Compound, Space group, Case, Method, Remark, Result, lab value
Sc3C2, R-3c, -, HISS, -, electronic DOS in a window of about ±0.2 eV centered on the Fermi energy 0.547 states/eV per atom, -
Ni₂CuAl₅, Pm, -, GGA-PBEsol, -, θD^el 460.1 K, -
hexagonal molybdenum phosphide, -, strained +3.6% in shear between [112̄0] and [0001], DFT-LDA, -, electronic DOS in a window of about ±0.2 eV centered on the Fermi energy 0.381 states/eV per atom; average Fermi velocity 6.325 10⁵ m/s; strain-induced change in total energy 10.44 meV per atom; τ_shear 6.649 GPa, -
Ru₃Pd₃Ge₂Si, Amm2, -, OFR2, -, volume per atom 14.3 Å³ per atom, -
CrB-type tungsten monoboride, -, uniaxially strained by +1% along [001], optB88-vdW, -, electronic DOS in a window of about ±0.2 eV centered on the Fermi energy 0.402 states/eV per atom; average Fermi velocity 6.535 10⁵ m/s; strain-induced change in total energy 1.170 meV per atom; uniaxial normal stress (compression negative) 3.655 GPa, -
In2Al3N5, R3m, at 5 GPa, GGA-PBEsol, doubtful, ε(0) 10.2, -
MoPb₂, I4/mcm, -, r²SCAN+SOC, -, electronic DOS in a window of about ±0.4 eV centered on the Fermi energy 0.565 states/eV per atom, -
wurtzite CdS, P63mc, +1.5% biaxial strain in the (0001) plane, M06, -, calculated minimum vertical band gap 2.604 eV, unstrained CdS (P63mc): band gap 2.4 eV (295 K)
In₂PSb, Cm, -, evGW0@r²SCAN, -, calculated minimum vertical band gap 0.472 eV, -
CsRb₃Te₂, P4̄m2, -, Hartree-Fock, -, calculated energy gap 7.07 eV, -
Au₃VTe₄, P4̄3m, -, GGA-PBEsol, -, "C44 14.15 GPa; Voigt-Reuss-Hill Poisson ratio ν_VRH 0.286; speed of sound (longitudinal, polycrystalline) 2.423 km/s; polycrystalline transverse sound velocity 1.327 km/s; θD^el 143.1 K", -
SiO2, Ima2, -, GGA-PBEsol, -, volume per atom 18.1 Å³ per atom, SiO2 (P3121): volume 12.58 Å³/atom (diffraction)
L10 NiFe, -, uniaxially strained by +3% along [100], GGA-PBEsol, -, electronic DOS in a window of about ±0.2 eV centered on the Fermi energy 0.653 states/eV per atom; average Fermi velocity 4.370 10⁵ m/s; spin polarization near the Fermi level -43.07 %; maximum site-projected spin moment 2.635 μ_B; uniaxial normal stress (compression negative) 8.528 GPa, "unstrained Fe0.5Ni0.5 (alloy, Fm-3m): ordered moment 2.6 μB (for Fe, neutron diffraction and magnetometry)"
VTi₂W₃, P4/mmm, -, vdW-DF3-opt2, -, volume per atom 15.3 Å³ per atom, -
Al₅P₄As, R3m, -, GGA-PBEsol, doubtful, κph ∥ c at 300 K 25.21 W/(m K), -
RbB2NbO6, R-3, on the lattice of KB2NbO6, HSE06 hybrid DFT, -, calculated minimum vertical band gap 4.136 eV, -
AuAsO4, I-4, -, HSE06 hybrid DFT, -, calculated energy gap 3.74 eV, -
LaAu₃Cu₂, P6/mmm, -, GGA-PBEsol, -, minimum optical phonon frequency ω_min at the Γ point (imaginary modes negative) 34.44 1/cm; phonon contribution to the c-axis resistivity at 300 K 14.02 μΩ-cm; average distance an electron travels between collisions at 300 K 4.778 nm, -
HfNbSi2C4, P3m1, -, MACE-MPA-0 (machine-learned potential), -, C44 18.76 GPa; Voigt-Reuss-Hill Poisson ratio ν_VRH 0.374, -
Nb₅TiCN₅, P3m1, -, GGA-PBEsol, without LO-TO splitting, highest phonon wavenumber at q = 0 (without LO–TO splitting) 688 1/cm, -
CrIn₄, Im3̄m, -, GAM, -, formation enthalpy 0.39 eV/atom, -
CdHgZn₄Se₆, P3m1, -, HSE06 hybrid DFT, -, minimum optical phonon frequency ω_min at the Γ point (imaginary modes negative) 22.88 1/cm, -
Ta4W4TiRu, P-1, -, r2SCAN meta-GGA, -, compression modulus 246 GPa, -
TaFeRh₂, P4/mmm, -, HSE06 hybrid DFT, doubtful, formation enthalpy -0.65 eV/atom, -